Simulation summary

When the (112) face of V<sub>4</sub>MnFe<sub>3</sub> [P-4m2, tetragonal] is calculated with r²SCAN, the γ<sub>surf</sub> is 2.60 J/m².

When Co<sub>7</sub>NiSi<sub>16</sub> [Fm-3m, cubic] is calculated with r2SCAN+DMFT at 600 K with a fixed double counting, paramagnetic, the charge gap of the paramagnetic DMFT solution is 0.0 eV and the effective mass enhancement from dynamical mean-field theory is 1.09.

We ran r²SCAN on CoPd<sub>6</sub>PtSi<sub>4</sub> [P-62m, hexagonal] and found that its heat of formation is -0.60 eV atom⁻¹.

When MnAl2 [P4/nmm] is calculated with r²SCAN, the volume is 14.2 A^3/atom.

We ran r2SCAN+U on CoWBO6 [P321] and found that its heat of formation is -1.95 eV atom⁻¹.

We ran r2SCAN, harmonic on SiO<sub>2</sub> [C2/m, monoclinic] and found that its min. optical phonon freq. at Γ (DFT-r2SCAN, neg. if imag.) is 207 cm-1, its frequency of the top phonon branch at Γ at the r2SCAN level, ignoring LO-TO splitting is 990 cm-1, its lowest wavenumber of the cell-doubling phonons calculated with r2SCAN (negative if imaginary) is 114 cm-1, its largest imaginary phonon frequency (r2SCAN, given as negative, 0 if none) is 0 cm-1, its maximum phonon energy ħω_max (r²SCAN) is 1036 cm-1 and its r2SCAN phonon frequency averaged over all modes is 583 cm-1. In the lab, SiO2 (rutile (stishovite), P42/mnm) shows a highest zone-centre phonon of 967 cm⁻¹ (Raman scattering).

When Cu<sub>3</sub>Ga<sub>2</sub>Sb<sub>3</sub> [P3, trigonal] is calculated with r2SCAN+rVV10, the calculated band gap is 0.00 eV.

When CaFe<sub>2</sub>Ge<sub>2</sub> [C2/m, monoclinic] (double counting: fixed, bands: r2scan, kelvin: 600) is calculated with r2SCAN+DMFT at 600 K with a fixed double counting, the share of the density of states projected onto magnetic ions at the poorer gap edge in dynamical mean-field theory (0 if there is no gap or a wide band sets it) is 0.00 %.

When Mn2HfSe4 [P-3m1] is calculated with r2SCAN+rVV10, the volume is 24.6 A^3/atom.

We ran HSEsol on WO<sub>3</sub> [P6<sub>3</sub>cm, hexagonal] and found that its heat of formation is -2.16 eV atom⁻¹. In the lab, WO3 (α) shows a formation enthalpy of -842.9 kJ/mol (298 K).

We ran PBEsol, with HSE06's band energies on LiGaAl<sub>2</sub>As<sub>2</sub>Se<sub>2</sub> [P-4m2, tetragonal] (carriers: holes) and found that its percentage of hole resistivity due to acoustic phonon scattering (rounded to the nearest 5%) is 5 % and its hole density-of-states effective mass (HSE06 bands) is 0.66 m_e.

When NbPO<sub>5</sub> [C222<sub>1</sub>, orthorhombic] is calculated with r2SCANh, the heat of formation is -2.46 eV atom⁻¹.